1. ordered BeTe0.75Se0.25 in P-4m2: AMSET without the carriers' screening of phonons (r2SCAN's bands fitted to HSE06's, with spin-orbit coupling) mobility of electrons at 900 K by AMSET 45 cm²/(V s), peak power factor with electrons at 900 K by AMSET 27.5 μW/(cm K²), Seebeck coefficient with 10¹⁹ electrons per cm³ at 900 K by AMSET -407 μV/K, peak figure of merit with electrons at 900 K for an assumed lattice 1.11, mobility of electrons at 900 K by AMSET along the second-best axis 55 cm²/(V s), rate at which polar phonons scatter electrons in the pure crystal at 900 K 77.5 per ps
2. Co2Ta4C in Fd-3m: r2SCAN, with independent particles film's extinction coefficient k at 193 nm 2.20, film's refractive index n at 193 nm 1.69, thickness for an optical density of 3 at 193 nm 49 nm
3. Au3RhNb10Ta2 in Pmmm: r2SCAN volume 17.6 Å³/atom
4. InY3Se6 in Cmc21: r2SCAN+rVV10 density 5.34 g/cm³, energy above competing phases 17 meV/atom, cohesive energy 4.98 eV/atom
5. Ir2Mn in Cm, (10-1) facet: r2SCAN surface energy 2.45 J/m2
6. Ni4SrO8 in R-3m, temperature: 300, grain: 50: Boltzmann equation in PET-OMat, on a structure that the potential relaxed and DFT didn't (remark: without scattering by spins) lattice thermal conductivity along b at 300 K by the Boltzmann equation in a learned potential 7.32 W/(m K), lattice thermal conductivity along c at 300 K by the Boltzmann equation in a learned potential 3.83 W/(m K), mean lattice thermal conductivity in grains of 50 nm at 300 K by the Boltzmann equation in a learned potential 4.59 W/(m K)
7. Fe3S in I-4: r2SCAN bulk modulus 138 GPa; vs expt.: bulk modulus 150 GPa (tetragonal, Cr3P type, 300 K, isothermal, K' fixed at 4, X-ray diffraction compression)
8. ZnN4H8Cl2 in C2/m: r2SCAN+rVV10 net magnetic moment 0.00 μB/atom
9. Ca4SiN4 in P21/c: r2SCAN bulk modulus 92 GPa
10. As8S3 in R-3m: r2SCAN+D4 volume 22.2 Å³/atom
11. SnZrF6 in P2/c: HSE06 calculated band gap 5.03 eV
12. In5IrSr in P4/mmm: r2SCAN calculated band gap 0.00 eV
13. CuAu-I Ga0.5Al0.5As: DD-RSH-CAM with spin-orbit coupling calculated band gap 1.90 eV
14. In3SbTe2 in Immm: r2SCAN+rVV10, with independent particles film's extinction coefficient k at 193 nm 1.92, film's refractive index n at 193 nm 1.22
15. MoY2O6 in C2/c: r2SCAN net magnetic moment 0.00 μB/atom
16. ZnAs2 in I4122: HSE06 calculated least direct gap 1.54 eV; vs expt.: ZnAs2 (monoclinic, P21/c): band gap 1.05 eV (exciton optical spectroscopy)
17. Ti2CuIn in I4/mmm: r2SCAN net magnetic moment 0.00 μB/atom
18. double perovskite NbScBa2O6: Boltzmann equation in r2SCAN share of the lattice thermal conductivity that is tunnelling between modes at 300 K by the Boltzmann equation in r2SCAN 7.22 %, ratio of the best direction's lattice thermal conductivity to the worst's at 300 K by the Boltzmann equation in r2SCAN 1.00, lattice thermal conductivity in its worst direction at 300 K by the Boltzmann equation in r2SCAN 6.96 W/(m K), mean width of the phonons, as a share of their frequency, at 300 K by the Boltzmann equation in r2SCAN 2.23 %, mean lattice thermal conductivity in r2SCAN at 300 K 7 W/(m K)
19. RbCuHfSe3 in Cmcm: r2SCAN volume 25.2 Å³/atom
20. La2(CN2)3 in R-3c, (12-35) surface: r2SCAN (remark: perhaps lowered by a distortion) surface energy 0.59 J/m2
21. ordered Mg0.75Zn0.25Te in I-42m: evGW0 from r2SCAN least direct gap by evGW0 3.77 eV
22. Sr4SnN4 in P-1: HSE06 calculated least direct gap 1.76 eV
23. Sb2TeSe2 in C2/m: r2SCAN+rVV10 density 5.88 g/cm³, energy above competing phases 16 meV/atom, cohesive energy 2.91 eV/atom
24. NiScBC in P4/nmm: r2SCAN, at 300 K with vibrations volume at 300 K with vibrations by r2SCAN 10.74 Å³ per atom
25. ZnCd2Se3 in Cc: r2SCAN+rVV10 density 5.56 g/cm³, energy above competing phases 5 meV/atom, cohesive energy 2.83 eV/atom
26. Mn4N3 in I4/mmm: r2SCAN+DMFT at 600 K resistivity's change with a tenth of the assumed scattering rate 2 %, paramagnet's electronic thermal conductivity at 600 K by DMFT 7.7 W/(m K), paramagnet's power factor at 600 K by DMFT 1.0 μW/(cm K²)
27. SrSeO4 in I41/a, (114) facet: r2SCAN+rVV10 surface energy 0.76 J/m2
28. Tb3Sb2Te in C2/c: r2SCAN+rVV10 volume 29.4 Å³/atom
29. NiGdC2 in Amm2: r2SCAN net magnetic moment 0.00 μB/atom
30. ordered Ta0.5Nb0.5C in R-3m: G0W0@r2SCAN lifetime of electrons at 2 eV by G0W0 8.5 fs, inelastic mean free path of electrons at 2 eV by G0W0 5.8 nm, inelastic mean free path of electrons at 5 eV by G0W0 1.6 nm, lifetime of holes at 2 eV by G0W0 12.9 fs, inelastic mean free path of holes at 2 eV by G0W0 7.7 nm
31. double perovskite WZnBa2O6: r2SCAN density 7.67 g/cm³, energy above competing phases -17 meV/atom, cohesive energy 5.76 eV/atom
32. Be2Ge2AsP3 in C2: HSE06 volume 17.9 Å³/atom